Simulation summary

## TiRuTe (titanium ruthenium telluride) in F-43m
DFT (PBEsol) results
bulk modulus: 163 GPa

## AlB2-type hafnium diboride
SevenNet-l3i5 (machine-learned potential) results
bulk modulus: 256 GPa
lab value: bulk modulus = 282 GPa (powder, radial X-ray diffraction under pressure)